Simulation summary

Q: What does HSE06 give for CeMo2O8 (ceric molybdate) (space group P-3m1)?
A: The theoretical bandgap energy is 3.66 eV.

Task: estimate the r2SCAN+rVV10 result for rhombohedral RbGeI3 (space group R3m).
Answer: theoretical bandgap energy 0.74 eV

Task: estimate the HSE06 result for In3AlAs4 (space group P-43m).
Answer: theoretical bandgap energy 1.04 eV

Q: What does r²SCAN give for Al3 Ga1 Mg1 Tc1 (space group P6_322)?
A: The theoretical bandgap energy is 0.00 eV.

Task: estimate the HSE06 result for Bi4Au2O9 (space group P-421c).
Answer: theoretical bandgap energy 2.34 eV

Q: What does r2SCAN+rVV10 give for Na1 Nb1 O6 Ti1 Y1 (space group P2_1)?
A: The theoretical bandgap energy is 0.00 eV.

Q: What does r²SCAN give for Pt3 Se2 Tl2 (space group R-3m)?
A: The theoretical bandgap energy is 0.00 eV.

Q: What does HSE06 give for Be2 Ga1 Li1 O4 (space group I-42m)?
A: The theoretical bandgap energy is 6.16 eV.

Task: estimate the HSE06 result for Nb12 O33 W1 (space group C2).
Answer: theoretical bandgap energy 3.52 eV

Q: What does HSE06 give for In1 Li1 Sb4 (space group F222)?
A: The theoretical bandgap energy is 1.20 eV.

Task: estimate the HSE06 result for CdSbAs (space group Pna21).
Answer: theoretical bandgap energy 1.20 eV

Task: estimate the HSE06 result for O5 Pt2 Zn1 (space group Pnma).
Answer: theoretical bandgap energy 3.24 eV

Task: estimate the HSE06 result for Ag3 Sb1 Se4 (space group Pmn2_1).
Answer: theoretical bandgap energy 0.68 eV

Q: What does r²SCAN give for Cu1 I1 S2 Zn2 (space group P3m1)?
A: The theoretical bandgap energy is 1.20 eV.

Q: What does HSE06 give for PdBr2 (palladous bromide) (space group P2_1/c)?
A: The theoretical bandgap energy is 2.27 eV.

Task: estimate the optB86b-vdW result for As2 Pb2 Sn1 (space group R-3m).
Answer: theoretical bandgap energy 0.00 eV

Task: estimate the HSE06 result for (SF3)(BF4) (trifluorosulfonium tetrafluoroborate) (space group R3m).
Answer: theoretical bandgap energy 7.83 eV

Q: What does r2SCANh give for Be1 C2 N4 Zn1 (space group I-42d)?
A: The theoretical bandgap energy is 4.47 eV.

Q: What does HSE06 give for ordered Hg0.5Cd0.5Te (space group I-42d)?
A: The theoretical bandgap energy is 0.70 eV.

Q: What does HSE06 give for RbBC4N4 (rubidium tetracyanoborate) (space group I4_1/a)?
A: The theoretical bandgap energy is 7.87 eV.

Q: What does TASK give for Ge1 Sc2 Se4 (space group R-3m)?
A: The theoretical bandgap energy is 1.79 eV.

Q: What does r2SCANh give for Al1 O16 Sc3 Ta4 (space group P-1)?
A: The theoretical bandgap energy is 3.96 eV.

Task: estimate the r²SCAN result for Al25Si4 (space group I-43m).
Answer: theoretical bandgap energy 0.00 eV

Task: estimate the HSE06 result for B1 Ga9 Ge5 N20 Zn5 (space group I-4).
Answer: theoretical bandgap energy 3.14 eV

Task: estimate the HSE06 result for C36 Si36 Zn1 (space group P-3m1).
Answer: theoretical bandgap energy 0.52 eV

Q: What does r2SCAN+U give for BaNi2F6 (space group P4/m)?
A: The theoretical bandgap energy is 4.89 eV.

Task: estimate the r²SCAN result for P2 Sr1 Zn2 (space group P-3m1).
Answer: theoretical bandgap energy 1.10 eV
In experiments on it, the band gap is 1.7 eV (powder, diffuse reflectance).

Q: What does G0W0 with spin-orbit coupling give for ZnAl2S4 (zinc aluminum sulfide) (space group Fd-3m)?
A: The theoretical bandgap energy is 4.01 eV.
Experiment gives it a band gap of 3.42 eV (spinel).

Task: estimate the HSE06 result for Ag2ZnSnTe4 (space group I-4).
Answer: theoretical bandgap energy 0.88 eV

Task: estimate the r2SCAN+rVV10 result for Bi1 Na1 Se2 (space group I4_1/amd).
Answer: theoretical bandgap energy 0.76 eV

Task: estimate the HSE06 result for Zn(NO3)2 (zinc dinitrate) (space group R-3).
Answer: theoretical bandgap energy 4.34 eV

Q: What does r²SCAN give for P-phase sodium metaniobate (space group Pbcm)?
A: The theoretical bandgap energy is 2.91 eV.
Experiment gives it a band gap of 3.4 eV (approximate typical value).